Simulation summary

[PBE0] LiHg2BSe4 in I-4, +3% biaxial strain parallel to (001) (remark: without LO-TO splitting): maximum zone-center phonon frequency (no LO-TO splitting) = 565 cm⁻¹
[PET-OMat-S (machine-learned potential)] Mo4Pd in Fmmm (remark: without LO-TO splitting): maximum zone-center phonon frequency (no LO-TO splitting) = 248 cm⁻¹
[SevenNet-0 (machine-learned potential)] LaIrGa3 in I4mm (remark: without LO-TO splitting): maximum zone-center phonon frequency (no LO-TO splitting) = 203 cm⁻¹
[DFT (PBEsol)] Ga2AlSbTe3 in Cm (remark: without LO-TO splitting): maximum zone-center phonon frequency (no LO-TO splitting) = 355 cm⁻¹
[DFT-LDA] SiP in R-3m, at 1.5 GPa (remark: without LO-TO splitting): maximum zone-center phonon frequency (no LO-TO splitting) = 564 cm⁻¹; vs experimental value: SiP (Cmc21) at ambient pressure: highest zone-centre phonon = 554 cm⁻¹ (polarised Raman)
[HSE12s] AlB2-type VB2 in P6/mmm (remark: without LO-TO splitting): maximum zone-center phonon frequency (no LO-TO splitting) = 955 cm⁻¹
[DFT (PBEsol)] Al3SbTe2 in Immm (remark: without LO-TO splitting): maximum zone-center phonon frequency (no LO-TO splitting) = 225 cm⁻¹
[DFT (PBEsol)] Cs2KCl3 in P-3m1 (remark: without LO-TO splitting): maximum zone-center phonon frequency (no LO-TO splitting) = 160 cm⁻¹
[PET-MAD-S 1.6 (machine-learned potential)] ZnCd3Te4 in Pmm2 (remark: without LO-TO splitting): maximum zone-center phonon frequency (no LO-TO splitting) = 172 cm⁻¹
[PET-OMat-S (machine-learned potential)] Ga in Cmcm (remark: doubtful: it relaxed to a cell whose proportions differ from the given one's by over 8%; without LO-TO splitting): maximum zone-center phonon frequency (no LO-TO splitting) = 169 cm⁻¹; vs experimental value: Ga (Cmce): highest zone-centre phonon = 246 cm⁻¹ (Raman scattering)
[GFN1-xTB (tight binding)] Pb3HgSe2Te2 in R3m (remark: without LO-TO splitting): maximum zone-center phonon frequency (no LO-TO splitting) = 190 cm⁻¹
[DFT (PBEsol)] Rb2Ag2ThO4 in C2/m, at the lattice parameters of Rb2Na2ThO4 (remark: without LO-TO splitting): maximum zone-center phonon frequency (no LO-TO splitting) = 518 cm⁻¹
[HSE06 hybrid DFT] MgVO3 in Cmcm, -0.8% biaxial strain parallel to (100) (remark: without LO-TO splitting): maximum zone-center phonon frequency (no LO-TO splitting) = 1034 cm⁻¹
[PET-OMAD-S (machine-learned potential)] Ti3Mn in Immm, at a pressure of 3 GPa (remark: without LO-TO splitting): maximum zone-center phonon frequency (no LO-TO splitting) = 297 cm⁻¹
[PET-MAD-S 1.6+D3(BJ) (machine-learned potential)] TlGaSSe in P63mc (remark: without LO-TO splitting): maximum zone-center phonon frequency (no LO-TO splitting) = 291 cm⁻¹
[r2SCAN meta-GGA] ZnPd2In in Fm-3m (remark: without LO-TO splitting): maximum zone-center phonon frequency (no LO-TO splitting) = 172 cm⁻¹
[r2SCAN meta-GGA] SrCdSi in P63/mmc, at the lattice parameters of SrZnSi (remark: without LO-TO splitting): maximum zone-center phonon frequency (no LO-TO splitting) = 351 cm⁻¹
[SevenNet-l3i5 (machine-learned potential)] CdMg2SeTe2 in C222 (remark: without LO-TO splitting): maximum zone-center phonon frequency (no LO-TO splitting) = 270 cm⁻¹
[BLYP] Sr2CaLaIr in P4/mmm (remark: without LO-TO splitting): maximum zone-center phonon frequency (no LO-TO splitting) = 150 cm⁻¹
[SevenNet-0 (machine-learned potential)] ordered Ga0.5Al0.5P0.75Sb0.25 in P3m1 (remark: without LO-TO splitting): maximum zone-center phonon frequency (no LO-TO splitting) = 396 cm⁻¹
[PET-OMat-S (machine-learned potential)] Ni4NbWAl6 in C2/m (remark: without LO-TO splitting): maximum zone-center phonon frequency (no LO-TO splitting) = 430 cm⁻¹
[HSE06+D3(BJ)] ZrSn3S7Se in P3m1, [11-20], [1-100] shear strain component = +2.25% (remark: without LO-TO splitting): maximum zone-center phonon frequency (no LO-TO splitting) = 373 cm⁻¹
[DFT (PBEsol)] In2ZnGeN4 in Pm, at the lattice parameters of In2ZnSnN4 (remark: without LO-TO splitting): maximum zone-center phonon frequency (no LO-TO splitting) = 627 cm⁻¹
[PET-MAD-S 1.6 (machine-learned potential)] Y4Sc in I4/m (remark: without LO-TO splitting): maximum zone-center phonon frequency (no LO-TO splitting) = 156 cm⁻¹
[MACE-MPA-0 (machine-learned potential)] ordered Zr0.25Ti0.75Si in Cm, -2% uniaxial deformation along [100] (remark: without LO-TO splitting): maximum zone-center phonon frequency (no LO-TO splitting) = 418 cm⁻¹
[DFT-LDA] SnGe4Si in Imm2, at a pressure of 4.5 GPa (remark: without LO-TO splitting): maximum zone-center phonon frequency (no LO-TO splitting) = 403 cm⁻¹
[vdW-DF3-opt1] KIF2 in P63/mmc (remark: without LO-TO splitting): maximum zone-center phonon frequency (no LO-TO splitting) = 467 cm⁻¹
[r2SCAN meta-GGA] Ba2MgF6 in I4/mmm (remark: without LO-TO splitting): maximum zone-center phonon frequency (no LO-TO splitting) = 553 cm⁻¹
[HSE06 hybrid DFT] ordered In0.5Al0.5P0.25As0.75 in R3m, [1-100], [11-20] shear strain component = +2.25% (remark: without LO-TO splitting): maximum zone-center phonon frequency (no LO-TO splitting) = 375 cm⁻¹
[HSE06 hybrid DFT] TiGeN2O in Cc (remark: without LO-TO splitting): maximum zone-center phonon frequency (no LO-TO splitting) = 915 cm⁻¹
[rVV10] PH2F3 in Cmcm, at a pressure of 2 GPa (remark: without LO-TO splitting): maximum zone-center phonon frequency (no LO-TO splitting) = 2611 cm⁻¹
[BEEF-vdW] ordered Sn0.5Ge0.5Se2 in C2/m, -0.75% biaxial strain parallel to (100) (remark: without LO-TO splitting): maximum zone-center phonon frequency (no LO-TO splitting) = 263 cm⁻¹